- Fe$_2$Co$_4$Ni, (100) thin film, ~10 Å thick, indexed on the ordered crystal's axes, outermost Co replaced by Ir: r2SCAN magnetization M 1.75 Bohr magnetons per atom
- SnPt2S3Se3 (P3m1), neutral Pt vacancy (next to 6 S), 36-atom cell, from the pure elements: r2SCAN+D3(BJ) defect formation energy 5.04 eV
- silicon dioxide (I-4m2), neutral missing oxygen atom (VO) (site 3 of 3), 30 atoms per supercell: PBE theoretical largest spacing between adjacent energy levels near the Fermi level 4.881 eV, theoretical energy gap between occupied and unoccupied states 4.881 eV; vs expt.: SiO2 (P3221): optical gap = 8.5 eV (the onset of absorption, not the exciton's peak, at 80 K, by optical absorption, on a single crystal)
- TiAu$_2$ (I4/mmm), (1 0 0)-oriented surface, 5.1 Å thick: PBEsol vacuum work function 4.33 eV
- PtNiGeSi (P2$_1$/m), (0 1 0)-oriented surface, 3.5 Å thick: r2SCAN surface energy γ 1.15 J/m2
- In$_4$AlAs$_2$Sb$_3$ (R3m): PET-OMat-S+D3(BJ) (machine-learned potential) ΔH$_f$ -0.07 eV atom⁻¹
- Cd$_2$Sn$_3$O$_8$ (C2/m), (1 1 0)-oriented surface, 10.9 Å thick: r2SCAN conduction band minimum below the vacuum level 5.45 eV
- hcp elemental silver, (0001)-oriented surface, 11.8 Å thick: WC surface energy γ 0.99 J/m2; vs expt.: Ag (Fm-3m): mean surface energy = 1.14 J/m²